First-principles data

[GFN1-xTB (tight binding)] rutile ruthenia: mean atomic volume = 11 A^3/atom [measured: volume = 10.46 Å³/atom (diffraction)]
[PET-MAD-S 1.6 (machine-learned potential)] VReIrPt (Pmm2): mean atomic volume = 14 A^3/atom